| Crystal | Space group | Case | Functional | Remark | Result | expt. |
|---|---|---|---|---|---|---|
| NbO6RuSr2 | C2/m | -1% uniaxial deformation along [010] | GGA-PBEsol | - | longest distance from Nb to its first shell of neighbours 1.978 Å; mean transverse strain 0.312 % | - |
| thallium gallium telluride | I4/mcm | uniaxial [001] strain of -4.5%, laterally clamped | GGA-PBE | - | energy relative to the unstrained cell 12.62 meV/atom; uniaxial stress, positive in tension -2.890 GPa | - |
| Ag3I2Na3O2 | P-4m2 | - | MACE-MPA-0 (machine-learned potential) | - | bulk modulus 42 GPa | - |
| Ge2Ni3PdSi2 | Pm | - | SCAN | doubtful | density of states within about 0.2 eV of the Fermi level 0.281 states/eV per atom | - |
| AuCoZr4 | I422 | - | GGA-PBEsol | - | density of states within about 0.2 eV of the Fermi level 1.240 states/eV per atom | - |
| ordered W0.5Mo0.5N | Imm2 | uniaxial [100] strain of +2%, laterally clamped | r²SCAN | - | mean distance to the nearest neighbour 2.171 Å; shortest distance from Mo to its first shell of neighbours 2.166 Å; longest distance from Mo to its first shell of neighbours 2.230 Å | - |
| NbS4W | Cm | - | PBE+D3(BJ) | - | volume 17.8 Å³/atom | - |
| GeIn4O8 | C2/m | - | r²SCAN | - | computed band gap 1.66 eV | - |
| MnFe3 | Cmmm | - | WC | doubtful | density of states within about 0.2 eV of the Fermi level 1.681 states/eV per atom; mean Fermi velocity 2.900 10⁵ m/s | - |
| AgBiClP | - | sheet | HSEsol | - | computed band gap 1.02 eV | - |
| ScPb2TaO6 | Amm2 | +0.5% uniaxial strain along [001] | WC | - | volume 13.5 Å³/atom | - |
| rhombohedral germanium telluride | - | +0.5% uniaxial deformation along [11-20] | DFT-LDA | - | lowest optical phonon at the zone centre (negative if imaginary) 79.74 cm⁻¹ | - |
| Zr4AlN3 | P63/mmc | - | DFT-LDA | - | density of states within about 0.4 eV of the Fermi level 0.257 states/eV per atom | - |
| Si5TiW3 | Cm | - | optB88-vdW | - | energy of formation -0.12 eV/atom | - |
| Ag3IrN | Pm-3m | - | GGA-PBE | - | density of states within about 0.2 eV of the Fermi level 0.807 states/eV per atom; spin polarisation near the Fermi level -46.45 % | - |
| RbCoAlF6 | Imma | - | r²SCAN | - | largest spin moment on one atom 2.770 μB | - |
| GaN2Y | P3m1 | ε_biax = +2.4% in the (0001) plane | GGA-PBE | - | volume 15.5 Å³/atom | - |
| Nb3TaO8 | C222 | +1.5% shear strain between [100] and [001] | GGA-PBEsol | - | mean distance to the nearest neighbour 1.985 Å; shortest distance from O to its first shell of neighbours 1.958 Å; longest distance from O to its first shell of neighbours 2.214 Å | - |
| AlGa2LuO6 | Cm | - | SevenNet-l3i5 (machine-learned potential) | - | energy of formation -2.56 eV/atom | - |
| ordered KTa0.5Nb0.5O3 | P4/mmm | pressurized to 8 GPa | WC | doubtful | hole mass (harmonic mean over directions) 1.433 m_e | - |
| Bi2Mg2Sr | P-3m1 | - | GGA-PBEsol | - | hole mass (harmonic mean over directions) 0.074 m_e | - |
| W2Mo2Se7Te | Pm | +1% biaxial strain in the (001) plane | PBE+D3(BJ) | - | energy relative to the unstrained cell 2.562 meV/atom; mean in-plane stress, positive in tension 2.073 GPa | - |
| ordered Ba0.5Sr0.5TiO3 | Fm-3m | - | HSE03 | - | computed smallest direct gap 2.902 eV | Ba0.5Sr0.5TiO3 (alloy, Pm-3m): smallest direct gap 3.96 eV (film, optical transmittance) |
| AsPZn3 | Cmme | - | GGA-PBE | - | computed band gap 0.00 eV | - |
| Cu3Rh | R-3m | - | MACE-MPA-0 (machine-learned potential) | - | energy of formation 0.04 eV/atom | - |
| rutile FeF2 | P42/mnm | +2% uniaxial strain along [100], other dimensions held | r2SCAN0 | - | computed smallest direct gap 4.840 eV; largest spin moment on one atom 3.763 μB | unstrained FeF2 (rutile, P42/mnm): ordered moment 4.05 μB (powder, for Fe, neutron diffraction) |
| MgCdCl4 | - | sheet, on the lattice of MgZnCl4 | GGA-PBE | - | electron affinity 3.56 eV | - |
| Te5Tl2 | I4/m | - | PET-OMat-S (machine-learned potential) | - | bulk modulus 18 GPa | - |
| WMo | Cmmm | +1% biaxial strain in the (010) plane | PW91 | - | density of states within about 0.2 eV of the Fermi level 0.554 states/eV per atom; mean Fermi velocity 7.575 10⁵ m/s | - |
| Au2InSb | P-6m2 | - | revPBE | doubtful: it includes the strain energy of another functional's geometry | energy of formation -0.16 eV/atom | - |
| MgZnAl4O8 | F-43m | - | SevenNet-0 (machine-learned potential) | - | bulk modulus 181 GPa | - |
| ordered InTe0.5Se0.5 | R3m | - | PET-OMat-S+D3(BJ) (machine-learned potential) | - | elastic constant C44 11.15 GPa; Poisson's ratio (Hill average) 0.261 | - |